Simulation summary

According to AM05, Ru₆PtPd (Fm3̄m, no. 225) has a DOS near EF (about ±0.2 eV) of 1.081 states/eV per atom.
According to HSE12s, Cs₂ScCl₅ (P4/mmm, no. 123) has an average volume per atom of 36.3 Å³ per atom.
At the GGA-PBEsol level, WIrCo₂ (Cmcm, no. 63) (+1.6% (010) biaxial strain, out-of-plane dimension fixed) shows an average nearest-neighbor distance of 2.538 angstrom, a minimum first-shell distance around W of 2.536 angstrom and a largest W–ligand distance in the first coordination shell of 2.688 angstrom.
At the GGA-PBEsol level, Y₂CoWO₆ (R3̄, no. 148) (spins antiparallel between neighbouring (0001) planes) shows a computed band-gap energy of 0.00 eV.
At the r2SCAN+rVV10 level, W₂TiSe₆ (P6̄m2, no. 187) shows a lattice parameter a of 3.354 angstrom, a c-axis lattice parameter of 20.16 angstrom, a calculated density of 7.522 g/cc and an average nearest-neighbor distance of 2.538 angstrom.
At the r2SCAN meta-GGA level, InAl11O17 (P63/mmc) (+1% biaxial strain in the (10-10) plane) (remark: without LO-TO splitting) shows an ω_max(Γ) of 998 cm^-1.
At the HSE06 hybrid DFT level, Li₇Ag₂ (P3̄1m, no. 162) shows an average volume per atom of 17.9 Å³ per atom.
At the mBEEF level, Pd₂PtB₂ (C2, no. 5) shows a DOS near EF (about ±0.2 eV) of 0.141 states/eV per atom.
At the HSE06+D3 level, SO₂ (sulfur dioxide) (Aea2, no. 41) (6 GPa) shows a computed band-gap energy of 3.56 eV.
At the LAK level, UO₃ (uranium trioxide) (P2₁2₁2₁, no. 19) shows a computed minimum direct band gap of 2.557 eV. In experiments on UO3 (P21), the band gap is 2.17 eV (experimental value quoted from Idriss).
According to MACE-MPA-0 (machine-learned potential), Y4AuCd (P4/mmm) has an average volume per atom of 28.0 Å³ per atom.
According to GGA-PBEsol, Mn2S3 (R-3c) (at 1.5 GPa) has a ΔV/V0 of -1.498 %.